At the PET-MAD-S 1.6 (machine-learned potential) level, MgZr2 (R-3m) shows a volume of 23.6 Å³/atom.
According to r2SCAN, K2Au4AsP (C2) (3 + 3 superlattice) has a volume of 31.3 Å³/atom.
According to PBEsol, Cu6SrBaSi2 (No. 11) ((2,2) superlattice) has a volume of 17.7 Å³/atom.
According to PBEsol, Cr2LuYO8 (No. 119) ((1,1) superlattice) has a volume of 12.8 Å³/atom.
At the SG4 level, ordered Mg0.5Cd0.5Te (No. 187) ((2,2) superlattice) shows a volume of 26.4 Å³/atom.
At the HSE06 level, NiTi2 (No. 139) shows a volume of 14.4 Å³/atom. Experiment gives NiTi2 (Fd-3m) a volume of 14.94 Å³/atom (diffraction).
According to PET-OMat-S (machine-learned potential), Mg4RhAu2Ag (R-3m) has a volume of 17.2 Å³/atom.
At the PBEsol level, Pt2Ge2TeSe (No. 4) ((2,2) superlattice) shows a volume of 19.3 Å³/atom.
According to SG4, GaAlNb2Zr2 (No. 129) ((2,2) superlattice) has a volume of 18.7 Å³/atom.
According to PET-OMAD-S+D3(BJ) (machine-learned potential), Hg2Ge2SeS (No. 25) ((1,1) superlattice) has a volume of 21.6 Å³/atom.
At the HSE06 level, SnGeSTe (No. 160) shows a volume of 26.5 Å³/atom.
According to MACE-MPA-0 (machine-learned potential), PtCo3 (No. 123) has a volume of 12.3 Å³/atom.
At the MACE-MPA-0 (machine-learned potential) level, CoFeSrP2 (No. 119) shows a volume of 16.4 Å³/atom.
At the MACE-MPA-0 (machine-learned potential) level, HfZrInN (P2/m) (1 + 1 superlattice) shows a volume of 17.2 Å³/atom.
At the r2SCAN level, InTlCu2Se4 (No. 17) ((2,2) superlattice) shows a volume of 25.1 Å³/atom.
At the r2SCAN level, Pt4CaSrSb4 (No. 99) ((1,1) superlattice) shows a volume of 23.1 Å³/atom.
According to WC, ZnMgSr2P2F2 (No. 115) ((1,1) superlattice) has a volume of 18.5 Å³/atom.
According to r2SCAN, NiRhSrSb2 (No. 129) has a volume of 21.2 Å³/atom.
According to PET-OMat-S (machine-learned potential), ordered Hf1.5Ti1.5Au (No. 47) ((1,1) superlattice) has a volume of 19.1 Å³/atom.
According to r2SCAN+D3(BJ), Sn2Hf2S2Se5Te (No. 156) ((2,2) superlattice) has a volume of 25.6 Å³/atom.
At the r2SCAN+SOC level, HgAgHf4N2 (No. 164) ((2,2) superlattice) shows a volume of 16.3 Å³/atom.
According to r2SCAN, V4TaZr (No. 51) ((2,2) superlattice) has a volume of 15.7 Å³/atom.
According to PET-OMAD-S+D3(BJ) (machine-learned potential), GaAlAg2S4 (No. 82) ((1,1) superlattice) has a volume of 20.2 Å³/atom.
According to r2SCAN, Cu2AlInBr8 (C2) (2 + 2 superlattice) has a volume of 30.7 Å³/atom.